DFT results

Compound, Symmetry, System, Functional, Calculated energy gap [eV], expt.
WV₄Al, #216, -, rMS-RPBEl, 0.00, -
La2Rh2Pd2BiSbAs2, P4mm, 1 + 1 superlattice, mTASK, 0.00, -
δ-WN, -, -, GGA-PBEsol, 0.00, -
Ti3V3MoFe, R-3, 2 + 2 superlattice, LAK, 0.00, -
YCu3AsP, P3m1, 1 + 1 superlattice, SCAN+rVV10, 0.00, -
La₂SeSF₂, #11, (2+2) SL, r²SCAN, 1.74, -
Sr₂MgZnN, #123, -, HSE12, 0.00, -
MoW₃, #71, -, HSE, 0.00, -
SrPt₂GeSi, #129, -, LAK, 0.00, -
MnNiSeS, #25, (1+1) SL, r²SCAN, 0.00, -
W₈CoNi, #83, (1+1) SL, GGA-PBEsol, 0.00, -
Pt₄CoNi, #129, (2+2) SL, LDA, 0.00, -
MnCoFe₆Pd₂Ni₂, #6, (1+1) SL, HSE, 0.00, -
In2SeS, P4/nmm, 4 + 4 superlattice, HSE12s, 0.00, -
HfZrTiAlN, #51, (2+2) SL, HSE, 0.00, -
Hf3Ru2Ir, P4/mmm, -, HSE12s, 0.00, -
Nb₅RuSiGe, #115, (2+2) SL, HSE, 0.00, -
Mg₂Cd₂CoCu₃, #123, (2+2) SL, r²SCAN, 0.00, -
Cr₂Mn₃Al, #123, -, SOGGA, 0.00, -
ZnHg₂TeSe₂, #36, -, evGW0@r2SCAN, 0.47, -
BaAg₂SbAs, #107, (1+1) SL, HSE, 0.00, -
Ta₂WAl, #123, -, HSE, 0.00, -
Hf3Zr3Ru4Ir2, Pmma, 2 + 2 superlattice, HSE, 0.00, -
CsPbAs, #160, -, DD-RSH-CAM, 0.87, -
Pd4TeS, P-6m2, 1 + 1 superlattice, GGA-PBEsol, 0.00, -
MnVRh₂, #123, (4+4) SL, GGA-PBEsol, 0.00, -
chalcopyrite-type ZnSnP₂, -, -, HSE12, 2.01, band gap 1.6 eV (chalcopyrite)
zircon-type ScVO₄, #141, -, HSE, 4.23, "optical gap 3.49 eV (77 K, lowest band of the luminescence excitation spectrum)"
Ru₆Co₄CuNi, #156, (2+2) SL, GGA-PBEsol, 0.00, -
Pt10SnPb, Pmma, 2 + 2 superlattice, HSE, 0.00, -
Sr2Y2Cu2SeSTe4, Amm2, -, LAK, 1.00, -
Cu2AlGaO4, P2/c, 2 + 2 superlattice, M11, 9.48, "CuAl0.5Ga0.5O2 (alloy, R-3m): band gap 2.84 eV (optical absorption)"